{"formula": "tetragonal CdSn4Se5", "sg": "I4/m, no. 87", "case": "at 3 GPa", "xc": "LAK", "calculated Eg^dir [eV]": 0.771}
{"formula": "SnGe2SiSe8", "sg": "P-4", "xc": "HSE06", "calculated Eg^dir [eV]": 2.725}
{"formula": "rhombohedral CsO3I", "sg": "R3m, no. 160", "xc": "HSE06", "calculated Eg^dir [eV]": 4.273, "experiment": "band gap 4.2 eV (powder)"}
{"formula": "triclinic C6H6TlIO2", "sg": "P-1, no. 2", "case": "at the lattice parameters of C6H6AlIO2", "xc": "HSE06+D3", "calculated Eg^dir [eV]": 3.970, "hole effective mass mh* harmonically averaged over directions [m0]": 2.605}
{"formula": "orthorhombic InSbS3", "sg": "Cmc21, no. 36", "xc": "PBEsol0", "calculated Eg^dir [eV]": 2.445}
{"formula": "triclinic HgGa2SSe3", "sg": "P1, no. 1", "xc": "r2SCAN", "calculated Eg^dir [eV]": 1.501}
{"formula": "monoclinic Zn2Ge3O8", "sg": "C2/m, no. 12", "xc": "DD-RSH-CAM", "calculated Eg^dir [eV]": 5.887}
{"formula": "monoclinic Ga4Al3InAs6Sb2", "sg": "Cm, no. 8", "case": "under uniaxial strain of +1.2% in the [100] direction", "xc": "PBEsol", "calculated Eg^dir [eV]": 0.264}
{"formula": "tetragonal MgCu2F8", "sg": "I422, no. 97", "xc": "LDA", "calculated Eg^dir [eV]": 1.085}
{"formula": "tetragonal GeSe2", "sg": "I-42d, no. 122", "xc": "HSE06", "calculated Eg^dir [eV]": 2.805, "hole effective mass mh* harmonically averaged over directions [m0]": 0.513, "experiment": "GeSe2 (P21/c): band gap 2.5 eV (crystalline)"}
{"formula": "CdPb4S3Se2", "sg": "I4/mmm", "case": "on the lattice of MgPb4S3Se2", "xc": "HSE06", "calculated Eg^dir [eV]": 1.321}
{"formula": "Cs2NaLi2Br5", "sg": "P1", "case": "+1.5% uniaxial strain along [100]", "xc": "GW (G0W0@r2SCAN)", "remark": "doubtful: the cell's symmetry or starting geometry may have kept it from a lower structure", "calculated Eg^dir [eV]": 6.741}
{"formula": "cubic Zn4STe3", "sg": "P-43m, no. 215", "xc": "PBE0", "calculated Eg^dir [eV]": 2.618}
{"formula": "SrZrBiSbO8", "sg": "Cm", "xc": "HSE06", "calculated Eg^dir [eV]": 2.045, "hole effective mass mh* harmonically averaged over directions [m0]": 2.663}
{"formula": "ZrTiSnS6", "sg": "R3", "case": "+1% biaxial strain in the (0001) plane", "xc": "r2SCAN+D3(BJ)", "calculated Eg^dir [eV]": 1.005}
{"formula": "orthorhombic LaTaO4", "xc": "B3LYP", "calculated Eg^dir [eV]": 5.289}